Computed values

Ba₂YPaO₆ (space group R3̄); r²SCAN; enthalpy of formation -3.64 eV atom⁻¹
PbNiF6 (space group R-3); r²SCAN; enthalpy of formation -2.16 eV atom⁻¹
K2PdSe2 (space group Immm); r²SCAN; enthalpy of formation -1.06 eV atom⁻¹
Tl₂AgAuTe₄ (space group I4̄); r²SCAN; enthalpy of formation -0.14 eV atom⁻¹
Heusler Ni₂TiGa (space group Fm3̄m); GGA-PBE; enthalpy of formation -0.54 eV atom⁻¹; vs observed: formation enthalpy = -170 kJ/mol (give or take 0.023, by high-temperature direct reaction calorimetry)
BaSi₃ (space group I4/mmm); r²SCAN; enthalpy of formation -0.18 eV atom⁻¹
Ti₄P₃ (space group I4̄3d); GGA-PBE; enthalpy of formation -1.18 eV atom⁻¹
rubidium perchlorate (space group P2₁/m); r²SCAN; enthalpy of formation -0.71 eV atom⁻¹; vs observed: RbClO4 (Pnma): formation enthalpy = -437.2 kJ/mol (298.15 K, evaluated thermochemical table)
HfBBi (space group P3̄m1); r2SCAN+D4; enthalpy of formation -0.60 eV atom⁻¹
Fe3TiO6 (space group Cm); r2SCAN+U; enthalpy of formation -2.09 eV atom⁻¹
YAgSe₂ (space group I4₁/amd); HSEsol; enthalpy of formation -1.39 eV atom⁻¹
UWO₄ (space group P2/c); r²SCAN; enthalpy of formation -2.69 eV atom⁻¹